DFT results

Nb$_3$P (I-42m, tetragonal), at p = 5 GPa by GGA-PBEsol (remark: doubtful: the average over energy may be far from the value at the Fermi level itself, and can even change the other way) -> mean density of states in a window of roughly ±0.4 eV centred on E$_F$ 0.824 states/eV per atom
pyrochlore Lu$_2$Zr$_2$O$_7$ by GGA-PBEsol -> lowest zone-center optical phonon frequency (negative if imaginary) 14.13 cm^-1
Ti$_2$CS MAX phase by WC -> mean density of states in a window of roughly ±0.2 eV centred on E$_F$ 0.267 states/eV per atom
Sn (Pm-3m) by LDA -> mean density of states in a window of roughly ±0.4 eV centred on E$_F$ 0.529 states/eV per atom, Γ-point frequency of the computational cell's topmost phonon branch 111.1 cm^-1
NbV$_4$C$_3$ (P6$_3$/mmc, hexagonal), at p = 5 GPa by SCAN -> calculated E$_g$ 0.00 eV
HfZrO4 (Pc), -4.5% biaxial strain in the (001) plane, other dimensions held by PET-MAD-S 1.6 (machine-learned potential) -> strain energy 87.03 meV per atom, average in-plane stress (tensile positive) -30.52 GPa
Eu$_3$Pd$_6$Sn$_5$ (Pmmn, orthorhombic) by PBE+U -> formation energy -0.69 eV per atom
TiSTe, two-dimensional structure, under an in-plane biaxial strain of +1% by RPBE (remark: doubtful) -> WF 4.94 eV
Zr$_3$Te$_4$ (R-3m, rhombohedral) by rev-vdW-DF2 -> V/N 28.1 A^3/atom
manganese sulfide (Fm-3m, cubic) by LDA (remark: not the ground state; without LO-TO splitting) -> highest phonon wavenumber at q = 0 (without LO–TO splitting) 282 cm^-1; vs experiment: MnS (rock salt, Fm-3m): highest zone-centre phonon 185 cm⁻¹ (infrared reflectance)
Cd$_2$STe (P3m1, trigonal) by r²SCAN -> V/N 30.2 A^3/atom
W$_4$N$_3$ (I4/mmm, tetragonal) by GGA-PBEsol -> density 16.83 g/cm3, average nearest-neighbor distance ⟨d$_{NN}$⟩ 2.116 angstrom, a-axis length 4.220 angstrom, cell parameter along the c axis 8.615 angstrom, W-site bond distance averaged over the first neighbor shell 2.151 angstrom
CuAsSe2 (I-42d) by GGA-PBEsol -> density 5.159 g/cm3, average nearest-neighbor distance ⟨d$_{NN}$⟩ 2.443 angstrom, a-axis length 5.699 angstrom, cell parameter along the c axis 11.75 angstrom, minimum Cu–neighbor distance d$_{min}$ 2.388 angstrom
TiTaSi$_2$ (P4/mmm, tetragonal) by r²SCAN+rVV10 -> V/N 16.6 A^3/atom
chloromagnesite (magnesium chloride), (0001) biaxial strain, ε = +1% by PBE+D3(BJ) -> strain along the (0001) plane normal -0.636 %
TiSn$_2$S$_4$Se$_2$ (P-3m1, trigonal), (0001) biaxial strain, ε = +0.8% by PET-MAD-S 1.6+D3(BJ) (machine-learned potential) -> strain energy 1.375 meV per atom, average in-plane stress (tensile positive) 1.192 GPa
nickel(II) sulfide (Fm-3m, cubic) by GGA-PBEsol -> V/N 12.6 A^3/atom; vs experiment: NiS (R3m): volume 13.96 Å³/atom (diffraction)
K$_4$PbTe$_3$ (I4/mcm, tetragonal) by PBE0 -> calculated E$_g$ 2.21 eV
AgLi$_7$O$_4$ (Cm, monoclinic) by LAK (remark: doubtful: it includes the strain energy of another functional's geometry) -> formation energy -1.73 eV per atom
barium manganese fluoride (Cmc2$_1$, orthorhombic) by optB88-vdW -> max. atomic spin moment m$_s$ 4.608 μB; vs experiment: ordered moment 4.8 μB (for Mn, neutron diffraction)
zinc blende mercury selenide, (111) biaxial strain, ε = +1.2% by MACE-MPA-0 (machine-learned potential) (remark: without LO-TO splitting) -> highest phonon wavenumber at q = 0 (without LO–TO splitting) 103 cm^-1; vs experiment: unstrained HgSe (F-43m): highest zone-centre phonon 132 cm⁻¹ (far-infrared reflectivity)
CdPbH3F3 (#47) by GGA-PBEsol -> formation energy -0.73 eV per atom
Ge$_5$SiN$_8$ (R-3m, rhombohedral), uniaxial strain ε = -1.2% along [1-100] by r²SCAN -> average electron effective mass 0.37 m₀
antiperovskite Ni$_3$ZnN by GGA-PBE -> formation energy -0.15 eV per atom
beta-cobalt by GGA-PBEsol -> elastic stiffness constant C$_{12}$ 198.2 GPa, elastic stiffness constant C$_{44}$ 167.2 GPa, max. atomic spin moment m$_s$ 1.704 μB; vs experiment: C12 160 GPa (298 K), C44 92 GPa (298 K); Co (cubic close-packed (fcc), nanocrystalline, Fm-3m): ordered moment 1.8 μB (film, 21.6 nm, for Co, 300 K, SQUID magnetometry)
CdCu$_2$O$_3$ (I-4m2, tetragonal) by MACE-MPA-0 (machine-learned potential) (remark: doubtful: it relaxed to a cell whose proportions differ from the given one's by over 8%) -> lowest zone-center optical phonon frequency (negative if imaginary) 80.07 cm^-1
SrTlMnO$_4$ (P2$_1$2$_1$2$_1$, orthorhombic) by r²SCAN -> max. atomic spin moment m$_s$ 1.730 μB
MgCdTe2 (P-4m2), -2.4% uniaxial strain along [001] by SevenNet-l3i5 (machine-learned potential) (remark: without LO-TO splitting) -> highest phonon wavenumber at q = 0 (without LO–TO splitting) 227 cm^-1
Ga$_2$Al$_2$B$_3$As$_7$ (I-4m2, tetragonal), at p = 5 GPa by GGA-PBEsol -> V/N 17.7 A^3/atom
CdZnO2 (P3m1), on the lattice of HgZnO2 by MACE-MPA-0 (machine-learned potential) (remark: without LO-TO splitting) -> highest phonon wavenumber at q = 0 (without LO–TO splitting) 484 cm^-1
Zr$_5$AgSb$_3$ (P6$_3$/mcm, hexagonal) by GGA-PBEsol -> calculated E$_g$ 0.00 eV
3R-MoTe2 (R3m) by HSE06 -> calculated E$_g$ 1.13 eV; vs experiment: MoTe2 (2H, P63/mmc): band gap 0.88 eV (300 K, infrared measurement at ambient conditions)